Compound & Space group & Case & Method & Result & experiment \\
\hline
MgCd3Zn3O7 & Cm, no. 8 & under uniaxial strain of +1.6% in the [001] direction & PBE & a-axis lattice constant 14.84 angstrom; length of lattice vector b 3.386 angstrom; unit-cell edge length c 8.539 angstrom; mass per unit volume 5.586 g/cc; average nearest-neighbor distance ⟨dNN⟩ 2.064 angstrom; distance from zinc to the closest atom in its first coordination shell 1.994 angstrom & - \\
Rb2ZnNiCl6 & P-3m1, no. 164 & - & r²SCAN & a-axis lattice constant 7.007 angstrom; unit-cell edge length c 5.946 angstrom; mass per unit volume 3.334 g/cc; average nearest-neighbor distance ⟨dNN⟩ 2.634 angstrom & - \\
HfZrCo6B & P4mm, no. 99 & - & PBE & a-axis lattice constant 3.849 angstrom; unit-cell edge length c 7.343 angstrom; mass per unit volume 9.682 g/cc; average nearest-neighbor distance ⟨dNN⟩ 2.231 angstrom; distance from boron to the closest atom in its first coordination shell 1.925 angstrom; longest B–X distance (X = first-shell neighbor) 1.977 angstrom & - \\
palladium monoselenide (PdSe) & P4_2/m, no. 84 & - & PBE & a-axis lattice constant 6.838 angstrom; unit-cell edge length c 7.009 angstrom; mass per unit volume 7.513 g/cc; average nearest-neighbor distance ⟨dNN⟩ 2.469 angstrom; distance from palladium to the closest atom in its first coordination shell 2.460 angstrom; longest Pd–X distance (X = first-shell neighbor) 2.493 angstrom & a = 6.73, c = 6.91 Å (B34), density = 7.8 g/cm³ \\
HfZrN2 & P4/mmm, no. 123 & - & PBEsol & a-axis lattice constant 3.199 angstrom; unit-cell edge length c 4.520 angstrom; mass per unit volume 10.69 g/cc; average nearest-neighbor distance ⟨dNN⟩ 2.260 angstrom; distance from hafnium to the closest atom in its first coordination shell 2.260 angstrom; longest Hf–X distance (X = first-shell neighbor) 2.262 angstrom & - \\
Cu6SbAsS8 & Pm, no. 6 & - & PBE & a-axis lattice constant 6.253 angstrom; length of lattice vector b 7.557 angstrom; unit-cell edge length c 6.549 angstrom; mass per unit volume 4.478 g/cc; average nearest-neighbor distance ⟨dNN⟩ 2.307 angstrom; cell angle beta (conventional cell) 90.11 deg & - \\
W6Mo & Fmmm, no. 69 & (010) in-plane biaxial strain of +1% & PBEsol & a-axis lattice constant 3.182 angstrom; length of lattice vector b 4.422 angstrom; unit-cell edge length c 31.55 angstrom; mass per unit volume 17.95 g/cc; average nearest-neighbor distance ⟨dNN⟩ 2.724 angstrom; distance from tungsten to the closest atom in its first coordination shell 2.724 angstrom & - \\
YReMn11 & Imm2, no. 44 & - & PBE & a-axis lattice constant 4.617 angstrom; length of lattice vector b 8.408 angstrom; unit-cell edge length c 8.518 angstrom & - \\
Ni3Fe & R-3m & at 9 GPa & PBEsol & a-axis lattice constant 2.426 angstrom; unit-cell edge length c 23.90 angstrom; mass per unit volume 9.490 g/cc; average nearest-neighbor distance ⟨dNN⟩ 2.426 angstrom; distance from iron to the closest atom in its first coordination shell 2.426 angstrom; longest Fe–X distance (X = first-shell neighbor) 2.433 angstrom & - \\
Ni5Ga3 & Cmmm & +1% uniaxial strain along [100] & PBE & a-axis lattice constant 6.845 angstrom; length of lattice vector b 7.522 angstrom; unit-cell edge length c 3.735 angstrom; mass per unit volume 8.681 g/cc; average nearest-neighbor distance ⟨dNN⟩ 2.476 angstrom; distance from gallium to the closest atom in its first coordination shell 2.422 angstrom & Ni5Ga3 (Cmmm): a = 6.72, b = 7.53, c = 3.77 Å (diffraction, on the paper's own axes) \\
ScGa2Al2N5 & R3m, no. 160 & - & PBEsol & a-axis lattice constant 3.189 angstrom; unit-cell edge length c 39.40 angstrom; mass per unit volume 4.429 g/cc; average nearest-neighbor distance ⟨dNN⟩ 1.933 angstrom; distance from nitrogen to the closest atom in its first coordination shell 1.891 angstrom; longest N–X distance (X = first-shell neighbor) 2.119 angstrom & - \\
NaLiNb2O6 & R3, no. 146 & under uniaxial strain of -1.5% in the [0001] direction & PBE & a-axis lattice constant 5.412 angstrom; unit-cell edge length c 13.79 angstrom; mass per unit volume 4.439 g/cc; average nearest-neighbor distance ⟨dNN⟩ 1.963 angstrom; distance from oxygen to the closest atom in its first coordination shell 1.887 angstrom; longest O–X distance (X = first-shell neighbor) 1.889 angstrom & - \\
In2GeSiO7 & Cm & - & PBEsol & a-axis lattice constant 6.578 angstrom; length of lattice vector b 8.745 angstrom; unit-cell edge length c 4.841 angstrom; mass per unit volume 5.392 g/cc; average nearest-neighbor distance ⟨dNN⟩ 1.761 angstrom; cell angle beta (conventional cell) 102.0 deg & - \\
InGa3P4 & R3m & - & PBEsol & a-axis lattice constant 3.919 angstrom; unit-cell edge length c 38.55 angstrom; mass per unit volume 4.352 g/cc; average nearest-neighbor distance ⟨dNN⟩ 2.371 angstrom; distance from phosphorus to the closest atom in its first coordination shell 2.342 angstrom; longest P–X distance (X = first-shell neighbor) 2.535 angstrom & - \\
SrPbZrTiO6 & Pmm2 & -3% uniaxial strain along [001] & PBE & a-axis lattice constant 5.720 angstrom; length of lattice vector b 5.745 angstrom; unit-cell edge length c 4.159 angstrom; mass per unit volume 6.438 g/cc; average nearest-neighbor distance ⟨dNN⟩ 2.077 angstrom; distance from zirconium to the closest atom in its first coordination shell 2.008 angstrom & - \\
Hf2TiCrN4 & P2/m, no. 10 & (100) in-plane biaxial strain of +0.5% & PBE & a-axis lattice constant 5.254 angstrom; length of lattice vector b 3.151 angstrom; unit-cell edge length c 5.451 angstrom; mass per unit volume 10.06 g/cc; average nearest-neighbor distance ⟨dNN⟩ 2.177 angstrom; distance from nitrogen to the closest atom in its first coordination shell 2.156 angstrom & - \\
SnS2 & I4/m & +0.75% uniaxial strain along [001] & PBEsol & a-axis lattice constant 13.05 angstrom; unit-cell edge length c 3.744 angstrom; mass per unit volume 3.808 g/cc; average nearest-neighbor distance ⟨dNN⟩ 2.536 angstrom; distance from sulfur to the closest atom in its first coordination shell 2.519 angstrom; longest S–X distance (X = first-shell neighbor) 2.609 angstrom & unstrained SnS2 (α): density = 4.5 g/cm³ \\
MgCu2VO4 & P-6m2, no. 187 & (0001) in-plane biaxial strain of -0.5% & PBE & a-axis lattice constant 3.291 angstrom; unit-cell edge length c 9.935 angstrom; mass per unit volume 4.746 g/cc; average nearest-neighbor distance ⟨dNN⟩ 1.932 angstrom; distance from vanadium to the closest atom in its first coordination shell 1.874 angstrom; longest V–X distance (X = first-shell neighbor) 1.900 angstrom & - \\
CsTlP2S6 & Imm2, no. 44 & - & PBEsol & a-axis lattice constant 7.080 angstrom; length of lattice vector b 9.062 angstrom; unit-cell edge length c 8.363 angstrom; mass per unit volume 3.662 g/cc; average nearest-neighbor distance ⟨dNN⟩ 2.292 angstrom; distance from sulfur to the closest atom in its first coordination shell 1.981 angstrom & - \\
FePtNi6 & P4/mmm, no. 123 & - & PBEsol & a-axis lattice constant 3.551 angstrom; unit-cell edge length c 7.062 angstrom; mass per unit volume 11.25 g/cc; average nearest-neighbor distance ⟨dNN⟩ 2.465 angstrom; distance from nickel to the closest atom in its first coordination shell 2.450 angstrom; longest Ni–X distance (X = first-shell neighbor) 2.559 angstrom & - \\
WMoPt3Al7 & P312, no. 149 & - & r²SCAN & a-axis lattice constant 4.942 angstrom; unit-cell edge length c 8.491 angstrom; mass per unit volume 9.745 g/cc; average nearest-neighbor distance ⟨dNN⟩ 2.672 angstrom; distance from aluminum to the closest atom in its first coordination shell 2.657 angstrom; longest Al–X distance (X = first-shell neighbor) 2.916 angstrom & - \\
27R-carborundum & - & - & PBE & a-axis lattice constant 3.094 angstrom; unit-cell edge length c 68.36 angstrom; mass per unit volume 3.172 g/cc; average nearest-neighbor distance ⟨dNN⟩ 1.895 angstrom; minimum nearest-neighbour distance for Si 1.893 angstrom & a = 3.08, c = 68 Å (27R), density = 3.21 g/cm³ (27R) \\
YInN2 & P4/mmm, no. 123 & under uniaxial strain of -2% in the [110] direction & PBE & a-axis lattice constant 3.380 angstrom; unit-cell edge length c 4.841 angstrom; mass per unit volume 6.961 g/cc; average nearest-neighbor distance ⟨dNN⟩ 2.359 angstrom; distance from yttrium to the closest atom in its first coordination shell 2.359 angstrom; longest Y–X distance (X = first-shell neighbor) 2.420 angstrom & - \\
NiClI & - & sheet & PBEsol & a-axis lattice constant 3.661 angstrom; average nearest-neighbor distance ⟨dNN⟩ 2.496 angstrom; height difference Δz between the highest and lowest atoms 2.765 angstrom & - \\